SiGe (P3m1), +1% (0001) biaxial strain by MACE-MPA-0 (machine-learned potential) (remark: without LO-TO splitting) -> ω$_{max}$(Γ) 398 1/cm; vs measured: Si0.5Ge0.5 (diamond-type random alloy, Fd-3m): highest zone-centre phonon = 490 cm⁻¹ (film, 300 K, Raman scattering)
CaTe (P63/mmc) by PBEsol (remark: without LO-TO splitting) -> ω$_{max}$(Γ) 179 1/cm
delta-titanium(III) nitride, under uniaxial strain of +1% in the [111] direction by PET-OMAD-S (machine-learned potential) (remark: without LO-TO splitting) -> ω$_{max}$(Γ) 531 1/cm
hafnium(IV) telluride (HfTe$_{2}$) (P$\bar{3}$m1) by PBE+D3(BJ) (remark: without LO-TO splitting) -> ω$_{max}$(Γ) 185 1/cm